GeS₄Sb₂, two-dimensional structure by rev-vdW-DF2 (remark: doubtful: the gap is so narrow that the bands may be crossed or inverted) -> calculated direct band gap 0.404 eV
α-vanadium(V) oxide in Pmmn, +1% equibiaxial strain in (100) by DFT-PBEsol -> average volume per atom 13 Å³/atom [expt.: unstrained V2O5 (Pmmn): volume 12.80 Å³/atom (292 K, diffraction)]
FeCoSi4 in R-3m, -1.2% uniaxial strain along [1-100] by DFT-PBEsol -> mean density of states in a window of roughly ±0.2 eV centred on EF 0.589 states/eV per atom, elastic strain energy 0.741 meV per atom, uniaxial stress (+ tensile, − compressive) -1.572 GPa
La2PdO4 in I4/mmm, on the lattice of La2CuO4 by DFT-PBE (remark: doubtful) -> mean density of states in a window of roughly ±0.2 eV centred on EF 0.297 states/eV per atom
ordered CdSe₀.₂₅S₀.₇₅ in Pm3̄m by DFT-PBEsol -> average volume per atom 20 Å³/atom
MgHfO3 in P4mm by GW (G₀W₀@PBEsol) -> calculated direct band gap 3.846 eV
Al₂GaSiSr in P3̄m1, +1% [11̄00] uniaxial strain by DFT-PBE -> average volume per atom 24 Å³/atom
In₄N₂PSb in Cm, +2% equibiaxial strain in (001) by DFT-r2SCAN -> average volume per atom 23 Å³/atom